Computed values

* cubic Ag3Sn (space group No. 221): PET-MAD-S 1.6 (machine-learned potential) modulus of rigidity (Hill average) 16.75 GPa, isotropic Young's modulus in the Voigt–Reuss–Hill (VRH) scheme 46.59 GPa, elastic stiffness constant C11 87.37 GPa, elastic stiffness constant C12 63.19 GPa, elastic stiffness constant C44 20.83 GPa; vs measured: Ag3Sn (Pmmn): Young's modulus 99 GPa (296 K)
* PbCl2, sheet: PW91 electron affinity χ 4.41 eV
* trigonal LaScO3 (space group No. 156): HSE06 computed min. direct gap 5.256 eV; vs measured: LaScO3 (Pnma): band gap 6.0 eV (onset of optical conductivity)
* BiSBr, freestanding sheet, -1.5% biaxial strain in its plane: GGA-PBEsol ionization energy 6.59 eV
* Pt3ZnO6 (space group Cmmm): r²SCAN average volume per atom 11.3 Å3/atom
* GeAsSe, freestanding sheet: HSE06+D3(BJ) computed min. direct gap 2.849 eV
* ZnGaS2Cl (space group P2/m): GGA-PBE lowest optical phonon frequency at Γ (imaginary shown as negative) -118.8 cm^-1
* trigonal InBAs2 (space group No. 156): RPBE density of states within about 0.2 eV of the Fermi energy 0.146 states/eV per atom
* GaAs: LDA ν_VRH 0.241, Vickers hardness (empirical model) 6.934 GPa, longitudinal sound speed in the polycrystalline material 4.990 km/s, polycrystalline shear wave velocity 2.914 km/s, Debye temperature Θ_D from the average sound velocity 342.3 K; vs measured: Poisson's ratio 0.24, Knoop hardness 750 kgf/mm² (300 K), longitudinal speed of sound 5.12 km/s, transverse speed of sound 3.35 km/s (300 K), Debye temperature 344 K (cubic)
* tetragonal SnSb2Te4 (space group No. 119), at 4 GPa: PET-MAD-S 1.6 (machine-learned potential) average volume per atom 30.9 Å3/atom; vs measured: SnSb2Te4 (R-3m) at ambient pressure: volume 31.94 Å³/atom (diffraction)
* orthorhombic Mg3ZnO4 (space group No. 65), -2.4% uniaxial strain along [010], other dimensions held: GGA-PBEsol ΔE vs. the undeformed cell 5.317 meV per atom, axial stress under uniaxial loading (tensile positive) -7.765 GPa
* rock-salt CaSe (space group No. 225), +3.38% shear strain between [001] and [110]: GGA-PBEsol (remark: without LO-TO splitting) highest phonon wavenumber at q = 0 (without LO–TO splitting) 184 cm^-1; vs measured: unstrained CaSe (Fm-3m): highest zone-centre phonon 168 cm⁻¹ (single crystal, infrared reflection)
* hexagonal WS3 (space group No. 191): PBE+D3(BJ) average volume per atom 27.4 Å3/atom
* cubic CrP (space group No. 216): GGA-PBEsol net magnetic moment μ 1.12 μB per atom
* monoclinic TaNb3P4 (space group No. 12): MACE-MPA-0 (machine-learned potential) lowest optical phonon frequency at Γ (imaginary shown as negative) -116.0 cm^-1
* beta-NaFeO2-type ZnGeN2, +3% shear strain between [001] and [010]: GGA-PBEsol mean nearest-neighbour distance 1.899 angstrom, shortest center-to-vertex distance in the N coordination polyhedron 1.851 angstrom, longest N bond length in the first coordination shell 2.040 angstrom
* tetragonal HfTi2N3 (space group No. 139): LDA density of states within about 0.2 eV of the Fermi energy 0.368 states/eV per atom
* hexagonal LaPd5 (space group No. 191): GGA-PBE density of states within about 0.2 eV of the Fermi energy 0.830 states/eV per atom
* tetragonal TaNbO5 (space group No. 107): revTPSS (remark: doubtful: it includes the strain energy of another functional's geometry) ΔE_f -2.41 eV atom⁻¹
* Cu2In2SSe3 (space group C2), +4.5% biaxial strain in the (100) plane: LDA longest Se bond length in the first coordination shell 2.621 angstrom, perpendicular strain ε_⊥ along the (100) normal -6.269 %
* orthorhombic BaPd2SbBi (space group No. 25), +2.4% biaxial strain in the (001) plane: GGA-PBE average volume per atom 26.6 Å3/atom
* rhombohedral Mg2SnGeO6 (space group No. 146), +2% uniaxial strain along [11-20]: HSE06@PBE computed min. direct gap 4.627 eV
* CrFeNi2 (space group Pmmm), +1.6% biaxial strain in the (001) plane: GGA-PBE average volume per atom 11.6 Å3/atom
* Sn5C3 (space group Pm), at 3 GPa: LDA density of states within about 0.2 eV of the Fermi energy 0.334 states/eV per atom
* trigonal Zn3S2Se (space group No. 156): GGA-PBEsol computed bandgap 1.50 eV
* Be2YN2Cl (space group P-6m2), +1.6% biaxial strain in the (0001) plane: LDA (remark: doubtful) m_h* (harmonic average over directions) 1.371 m_0
* trigonal MgZnO2 (space group No. 156): SCAN (remark: doubtful: it includes the strain energy of another functional's geometry) energy per atom referenced to the Cm structure 0.84 meV per atom
* tetragonal FeCo2Ni (space group No. 123), -2% uniaxial strain along [100]: PET-OMat-S (machine-learned potential) average volume per atom 11.0 Å3/atom
* cubic TlCl (space group No. 225): GGA-PBE (remark: without LO-TO splitting) highest phonon wavenumber at q = 0 (without LO–TO splitting) 62 cm^-1; vs measured: TlCl (Pm-3m): zone-centre TO phonon 63.7 cm⁻¹ (table mostly at 300 K)
* D022 TaAl3: GGA-PBEsol density of states within about 0.2 eV of the Fermi energy 0.156 states/eV per atom, mean Fermi velocity ⟨v_F⟩ 3.462 10⁵ m/s
* hexagonal Ta5Si3 (space group No. 193): LAK density of states within about 0.4 eV of the Fermi energy 0.536 states/eV per atom
* perovskite EuTiO3 (space group No. 221), on the lattice of LaTiO3: GGA-PBEsol maximum local spin moment 6.495 μB